DFT results

W3Si6C6N14 (space group P-62m) was studied in r²SCAN+rVV10, where its calculated band gap equals 0.6 eV.
SrIn2Te2Br2 (space group P3m1) was studied in HSE06, where its calculated band gap equals 1.8 eV.
KFe2S2 (space group I4/mmm) was studied in r²SCAN+rVV10, where its calculated band gap equals 0.1 eV.
Ca3CrN3 (space group Cmcm) was studied in HSE06, where its calculated band gap equals 1.6 eV.
LaBiAl2O6 (space group Pmc21) was studied in HSE06, where its calculated band gap equals 5.0 eV.
Within HSE06, LaMg3Sb3 (space group R-3) is found to have a calculated band gap of 1.1 eV.
Within HSE06, CaCu2O2 (space group I-42d) is found to have a calculated band gap of 2.8 eV.
K2AgBi (space group Cmcm) was studied in HSE06, where its calculated band gap equals 1.2 eV.
Si2H4Cl3 (space group P1) was studied in r²SCAN+D4, where its calculated band gap equals 3.2 eV.
copper(II) chromate (space group Cmcm) was studied in HSE06, where its calculated band gap equals 2.7 eV.
La3MgGaS7 (space group P63) was studied in HSE06, where its calculated band gap equals 3.3 eV.
LiCaTiF6 (space group P-31c) was studied in HSE06, where its calculated band gap equals 3.4 eV.
Sr2CmTaO6 (space group R3) was studied in HSE06, where its calculated band gap equals 4.7 eV.
Within HSE06, lithium metaborate dihydrate (space group I-4) is found to have a calculated band gap of 7.3 eV.
ScPaF8 (space group P422) was studied in HSE06, where its calculated band gap equals 6.2 eV.
Within HSE06, tetragonal barium tungstate is found to have a calculated band gap of 6.4 eV.
Within r²SCAN+rVV10, Na2AuAs (space group Cmcm) is found to have a calculated band gap of 0.5 eV.
LuBiO3 (space group R-3) was studied in r²SCANh, where its calculated band gap equals 4.0 eV.
NaAg3F4 (space group Pm-3m) was studied in HSE06, where its calculated band gap equals 1.8 eV.
MnVO4 (space group Imma) was studied in r²SCAN+U, where its calculated band gap equals 1.6 eV.
Lu2ZnS4 (space group Fd-3m) was studied in r²SCAN+rVV10, where its calculated band gap equals 1.0 eV. Measurements on Lu2ZnS4 (olivine type, Pnma) find a band gap of 3.7 eV.
Cs2AuBi (space group Cmcm) was studied in PBE, where its calculated band gap equals 0.7 eV.
Within HSE06+D3, CdCl2 (space group R-3m) is found to have a calculated band gap of 4.9 eV. Measurements on it find a band gap of 6.4 eV (single crystal, near-normal-incidence reflectance).
K2ZrF6 (space group I4/mmm) was studied in HSE06, where its calculated band gap equals 8.6 eV.